Computed values

[PET-MAD-S 1.6 (machine-learned potential)] zinc-blende indium(III) phosphide, applied [110]–[001] shear of +2.4%: lowest optical-branch frequency at the BZ center (negative for an imaginary mode) = 289.1 cm^-1
[PBE] In2GaAlO6 (space group #146), ε_[1-100] = +2.4%, uniaxial (remark: doubtful): directionally averaged hole effective mass (harmonic mean) = 2.764 mₑ
[PBEsol] TiSn2SiO8 (space group #156), at 1 gigapascals: theoretical smallest valence-to-conduction band gap at the same k-point = 3.131 eV
[GLLB-SC] BiSbSeTe2 (space group #160), ε_[0001] = -1.2%, uniaxial: theoretical energy gap = 0.22 eV
[PBE+D3(BJ)] 2H-SiC (space group P63mc), started as wurtzite: ΔE relative to P63mc (form 1) = 4.81 meV per atom
[PBEsol] Cu2Sc2S3Se (space group #5), at 0.5 gigapascals (remark: doubtful): directionally averaged hole effective mass (harmonic mean) = 1.522 mₑ
[PBEsol] ScAlO3 (space group I4/mcm), at 16 GPa: cell volume per atom = 8.7 A^3/atom [experiment: ScAlO3 (Pnma) at ambient pressure: volume 9.30 Å³/atom (diffraction)]
[PBEsol] CaSc2ZrO6 (space group #121): ΔEf = -3.26 eV/atom
[PBEsol] K3Ta2NbO9 (space group P4/mmm): lattice constant a = 3.987 Å, c = 11.96 Å, ρ = 6.253 g cm⁻³, average nearest-neighbor distance ⟨dNN⟩ = 2.156 Å, shortest O nearest-neighbour distance = 1.987 Å, longest O bond length in the first coordination shell = 1.997 Å
[r2SCAN] Sr2CuCl4I2 (space group #139), at 4.5 gigapascals: average nearest-neighbor distance ⟨dNN⟩ = 2.536 Å
[rev-vdW-DF2] Cu3Fe3SSe5 (space group #156), +2% (0001) biaxial strain: theoretical energy gap = 0.00 eV
[r2SCAN] CoNiGe2 (space group #26), +1% (100) biaxial strain: cell volume per atom = 13.2 A^3/atom
[HSE06] CdI2-type hafnium(IV) selenide: theoretical smallest valence-to-conduction band gap at the same k-point = 2.173 eV [experiment: smallest direct gap 2.02 eV (1T, reflectivity)]
[PBEsol] AlScTa2O8 (space group #3), ε_[001] = +1%, uniaxial: lattice constant a = 4.635 Å, lattice constant b = 5.578 Å, c = 5.048 Å, ρ = 7.149 g cm⁻³, average nearest-neighbor distance ⟨dNN⟩ = 1.932 Å, shortest Sc nearest-neighbour distance = 2.042 Å
[PBE] CuZnInSb2 (space group #47), at 1.5 gigapascals: cell volume per atom = 23.0 A^3/atom
[r2SCAN] Cd7MgSe8 (space group #156): cell volume per atom = 28.6 A^3/atom